Computed values

HSE06 hybrid DFT gives Cu2InGaO4 in P-3m1 (at 12 GPa) a theoretical minimum vertical band gap of 3.322 eV.
r2SCAN meta-GGA predicts that LaYAl₂O₆ in I4̄2m, #121 has a CBM effective mass of 0.64 m_e.
r²SCAN+rVV10 predicts that rutile CoF₂ (biaxially strained by -1.2% in the (001) plane) has a max. atomic spin moment ms of 2.741 Bohr magnetons. Experiment gives unstrained CoF2 (rutile, P42/mnm) an ordered moment of 2.57 μB (powder, for Co, neutron diffraction).
MACE-MPA-0 (machine-learned potential) gives β-Bi₂Pd a V/N of 25 Å³ per atom. In the lab, it shows a volume of 24.46 Å³/atom (diffraction).